PBE+D3(BJ) run on Sn3Se5S, sheet (remark: doubtful) finished: electron affinity = 4.91 eV
r²SCAN run on Ga2NP (P3m1), neutral vacant Ga site (Va_Ga) (next to 4 N), 32-atom cell, from the pure elements finished: formation energy = 4.65 eV
GGA-PBEsol run on Ti2AlN (Cmcm), under -0.5% of biaxial strain in the (10-10) plane (on the ordered crystal's own axes) finished: density of states within about 0.4 eV of the Fermi level = 0.440 states/eV per atom
HSE run on CaCl2-type calcium bromide(001) (Pnnm), 4.3 Å film finished: computed smallest direct gap = 6.033 eV
PBE+D3(BJ) run on 3R-molybdenum diselenide (R3m), freestanding sheet, 2 layers (remark: doubtful) finished: ionization energy = 5.05 eV
GGA-PBEsol run on MgSnO2 (P21/m), (010) surface, 3.6 Å film finished: electron affinity = 3.02 eV
GGA-PBE run on MoAlB MAB phase, neutral vacant Al site (Va_Al), 30-atom cell, from the pure elements (remark: doubtful: it includes the strain energy of another functional's geometry) finished: formation energy = 1.31 eV
r²SCAN+D3(BJ)-ATM run on NbSiAs (P4/nmm) finished: volume = 16.0 Å³ per atom; vs lab value: volume = 16.04 Å³/atom (diffraction)